When Ta₃AgAu (space group Cm, monoclinic) is calculated with HSE (remark: doubtful: it includes the strain energy of another functional's geometry), the relative energy E_rel (reference: I4mm ordering) is -2.510 meV/atom.
When MgBi₂O₆ (space group C2/m, monoclinic) is calculated with MVS, the threshold energy for strong absorption (10 per micrometer) is 2.483 eV, the reflectivity R(λ = 589 nm) is 17.04 %, the optical constant n at 589 nm is 2.351, the optical extinction coefficient at a wavelength of 589 nm is 0.326, the optical constant n at 193 nm is 1.804 and the optical extinction coefficient at a wavelength of 193 nm is 0.579.
When rock-salt SnSe (space group Fm-3m) (+1.5% biaxial strain in the (111) plane) is calculated with revM06, the volume per atom is 27.7 A^3/atom. As measured, unstrained SnSe (Fm-3m) has a volume of 27.27 Å³/atom (diffraction).
When Pb₂CdSnTe₄ (space group R-3m, rhombohedral) is calculated with SevenNet-l3i5 (machine-learned potential), the formation energy per atom is -0.36 eV/atom.
We ran LDA on SnAu₂InBi (space group P3m1, trigonal) and found that its D(E) averaged from about 0.2 eV below to about 0.2 eV above E_F is 0.371 states/eV per atom.
We ran HSE on InMnVH6 (space group P312) (remark: doubtful) and found that its net magnetization is 0.11 μB per atom.
When Cd₃Zn₃Se₅Te (space group P3m1, trigonal) (ε_biax = +1.6% in the (0001) plane, all other strains zero) is calculated with r²SCAN, the ΔE vs. the undeformed cell is 4.523 meV/atom and the mean in-plane normal stress in the tension-positive convention is 1.806 GPa.
When LiCa₂AgCl₆ (space group R3, rhombohedral) (at p = 2 GPa) is calculated with vdW-DF, the hole conductivity effective mass (directional harmonic mean) is 3.372 m_0.
We ran SevenNet-0 (machine-learned potential) on Mo₂Ru₃IrCo₂ (space group Pmm2, orthorhombic) and found that its bulk modulus K is 244 GPa.
When ordered Li₀.₅Na₀.₅BiTe₂ (space group Imma, orthorhombic) (Imma ordering, 62% unlike pairs) is calculated with PBE0 (remark: doubtful: it includes the strain energy of another functional's geometry), the relative energy E_rel (reference: P2/m ordering) is 70.84 meV/atom.
When V4GaC2As (space group P-6m2) is calculated with PET-OMat-S (machine-learned potential), the C44 is 151.2 GPa, the ν_VRH is 0.230, the longitudinal acoustic velocity (polycrystalline average) is 7.105 km/s, the polycrystalline transverse sound velocity is 4.210 km/s and the Debye temperature from elastic constants is 605.8 K.
We ran LDA on Rh₈Cu (space group I4/mmm, tetragonal) (remark: doubtful: it includes the strain energy of another functional's geometry) and found that its formation energy per atom is 0.08 eV/atom.